Calculated properties

Crystal & Symmetry & experiment & Functional & Remark & Result \\
\hline
trigonal MgPd₂In₂ & P-3m1, no. 164 & - & r2SCAN+rVV10 & - & volume 19.1 Å³/atom \\
rhombohedral KNbO₃ & R-3, no. 148 & KNbO3 (orthorhombic perovskite, Amm2): formation enthalpy -1336 kJ/mol (powder, 298 K, oxide melt solution calorimetry with thermochemical cycle) & HSE06 & - & energy of formation -2.60 eV/atom \\
orthorhombic KBaBi & Pnma, no. 62 & - & a learned potential, quasi-harmonic to first order, on a structure that the potential relaxed and DFT didn't & - & mean linear thermal expansion at 300 K by a learned potential 22.8 10⁻⁶/K; mean Grüneisen parameter at 300 K by a learned potential 1.43; thermal pressure coefficient at 300 K by a learned potential 1.41 MPa/K; thermal expansion along a at 300 K by a learned potential 20.5 10⁻⁶/K; thermal expansion along b at 300 K by a learned potential 27.4 10⁻⁶/K; thermal expansion along c at 300 K by a learned potential 20.6 10⁻⁶/K \\
AsPSe3 & P3 & - & r2SCAN+rVV10 with independent particles and HSE06's gap, where absorption reaches 1 per μm & by direct transitions alone, 0.06 eV above the indirect gap & photon energy at which absorption reaches 1 per μm 1.42 eV \\
orthorhombic LaAcAl₂O₆ & Pmma, no. 51 & - & r2SCAN & - & net moment 0.00 μB/atom \\
orthorhombic RbBiMo₂O₈ & Pccm, no. 49 & - & r2SCAN+rVV10 & - & change of the mean refractive index with pressure 20.99 10⁻³ per GPa; largest stress-optic coefficient 16.28 per TPa; largest acousto-optic figure of merit for longitudinal sound 30.1 10⁻¹⁵ s³/kg; largest Brillouin figure n⁷p²/ρv 587.3 10⁻⁹ m² s/kg \\
cubic SrAuAl & P2₁3, no. 198 & - & PBEsol & - & logarithmic mean energy of the phonons that couple 9.1 meV; product of λ and the phonons' mean square energy 50 meV² \\
VMn2B4 & Immm & - & r2SCAN & - & volume 8.2 Å³/atom \\
orthorhombic CuCd₂I₅ & Cmcm, no. 63 & - & r2SCAN+rVV10 & - & volume 34.8 Å³/atom \\
rhombohedral Li₂Cu₃Si & R-3m, no. 166 & - & linear response in PBEsol & - & electron-phonon coupling λ 0.42 \\
orthorhombic Pd₂PtSe₂Br₂ & Immm, no. 71 & - & r2SCAN+rVV10 & - & density 7.30 g/cm³; energy above competing phases 17 meV/atom; cohesive energy 3.71 eV/atom \\
rock-salt SrO & Fm-3m & bulk modulus 91 GPa (powder, high-pressure X-ray diffraction) & r2SCAN, Reuss's bound at 300 K & - & Reuss bulk modulus at 300 K by r2SCAN 89 GPa \\